Simulation summary

TiPdZn2 (space group P4/mmm) (-0.8% biaxial strain in the (100) plane) was studied in PBE, where its calculated energy gap equals 0.00 eV. Within HSE06, GeSi$_{3}$ (space group #156) is found to have a calculated energy gap of 1.14 eV. RbLaO$_{2}$ (space group #166) was studied in HSE06@PBE, where its calculated energy gap equals 4.88 eV. Within PBEsol, SbCoS$_{3}$ (space group #99) (at 2.5 GPa) is found to have a calculated energy gap of 0.00 eV. Within HSE06@PBE, Zr$_{2}$GeSiO$_{8}$ (space group #82) (-2.4% uniaxial strain along [110]) is found to have a calculated energy gap of 6.03 eV. Within HSE06@PBE, K4ZnP2 (space group C2221) (+3% biaxial strain in the (001) plane) is found to have a calculated energy gap of 1.67 eV. LaScTiBiO$_{6}$ (space group #6) (at 6 GPa) was studied in PBE, where its calculated energy gap equals 0.00 eV. Sc$_{2}$YAlO$_{6}$ (space group #146) was studied in PBE0, where its calculated energy gap equals 6.95 eV. AlB5N6 (space group R32) was studied in PBE+D4, where its calculated energy gap equals 3.73 eV. Within LDA, HfTiI$_{8}$ (space group #3) (+1% uniaxial strain along [010]) is found to have a calculated energy gap of 0.91 eV. Ge$_{2}$SiN$_{4}$ (space group #160) was studied in PBE+D3, where its calculated energy gap equals 1.87 eV. Within rVV10, SbNiS3 (space group C2/m) is found to have a calculated energy gap of 0.00 eV. TiGeO$_{4}$ (space group #65) was studied in PBE, where its calculated energy gap equals 1.13 eV. Within GW (G0W0@PBE), ScGaN$_{2}$ (space group #166) (on the lattice of ScInN2) is found to have a calculated energy gap of 2.54 eV. MoSn$_{2}$ (space group #180) was studied in HSE06 (remark: doubtful: the step to a band edge, which was taken from another method's bands, may not hold here), where its calculated energy gap equals 0.75 eV. PbCdGeTe$_{4}$ (space group #82) was studied in PBE0@PBE, where its calculated energy gap equals 1.31 eV. HfSn$_{2}$N$_{4}$ (space group #6) (on the lattice of GeSn2N4) was studied in HSE06@PBE, where its calculated energy gap equals 2.02 eV. In$_{4}$AlAs$_{3}$Sb$_{2}$ (space group #8) was studied in HSEsol (remark: doubtful: the step to a band edge, which was taken from another method's bands, may not hold here), where its calculated energy gap equals 0.00 eV. Within LAK, BaMgSe$_{2}$ (space group #166) (at 2 GPa) is found to have a calculated energy gap of 2.25 eV. Within HSE06@PBE, matlockite-type SrFCl (+1.2% biaxial strain in the (001) plane) is found to have a calculated energy gap of 7.38 eV. GeSiO$_{4}$ (space group #20) was studied in PBE0, where its calculated energy gap equals 7.10 eV. Within RPBE, cubic strontium stannate (space group #221) is found to have a calculated energy gap of 0.29 eV. In experiments on SrSnO3 (Pnma), the band gap is 3.9 eV (powder, 295 K, UV-Vis-NIR reflectance). Within PBE+D3(BJ), W$_{3}$MoS$_{7}$Se (space group #156) (+1% biaxial strain in the (0001) plane) is found to have a calculated energy gap of 0.35 eV. HfMoCN (space group P3m1) (-2.4% biaxial strain in the (0001) plane) was studied in SCAN, where its calculated energy gap equals 0.00 eV.